rock-salt BaTe (Fm-3m)
functional: r2SCAN+rVV10
atomic volume: 43.3 Å^3/atom
measured: volume 42.62 Å³/atom (diffraction)

Tm2GeTe4 (Pc)
functional: r2SCAN+rVV10
atomic volume: 31.4 Å^3/atom

ordered Hf$_{0.5}$Ti$_{2.5}$N$_{2}$ (C2/m)
functional: DFT-r2SCAN
atomic volume: 11.8 Å^3/atom

N$_{4}$Sr$_{2}$TiZn$_{2}$ (P$\bar{1}$)
functional: DFT-r2SCAN
atomic volume: 15.2 Å^3/atom

KNbSe$_{2}$ (R3m)
functional: r2SCAN+rVV10
atomic volume: 22.6 Å^3/atom
measured: KNbSe2 (P63/mmc): volume 22.34 Å³/atom (diffraction)

MoO$_{7}$Si$_{2}$ (P2$_{1}$)
functional: r2SCAN+rVV10
atomic volume: 12.8 Å^3/atom

Ge$_{5}$La$_{3}$V$_{6}$ (P2/m)
functional: DFT-r2SCAN
atomic volume: 19.8 Å^3/atom

CuAsF5 (P-1)
functional: r2SCAN+rVV10
atomic volume: 14.4 Å^3/atom

Ba$_{3}$Fe$_{4}$Ge$_{6}$Ru$_{2}$ (I4/mmm)
functional: DFT-r2SCAN
atomic volume: 21.5 Å^3/atom

N$_{4}$SiWZn (Pc)
functional: DFT-r2SCAN
atomic volume: 13.1 Å^3/atom

Al$_{6}$Co$_{5}$Mn (Cmmm)
functional: DFT-r2SCAN
atomic volume: 11.7 Å^3/atom

MgSb$_{2}$Sn (P$\bar{4}$2c)
functional: r2SCAN+rVV10
atomic volume: 34.3 Å^3/atom

LaRhO3 (Pnma)
functional: r2SCAN+rVV10
atomic volume: 12.4 Å^3/atom
measured: volume 12.43 Å³/atom (294 K, diffraction)

CoLi$_{2}$N (Immm)
functional: DFT-PBEsol
atomic volume: 10.9 Å^3/atom

Br$_{3}$GeRb$_{5}$Zn (Pmma)
functional: DFT-r2SCAN
atomic volume: 41.5 Å^3/atom

N$_{3}$ScY$_{2}$ (C2/m)
functional: DFT-r2SCAN
atomic volume: 13.8 Å^3/atom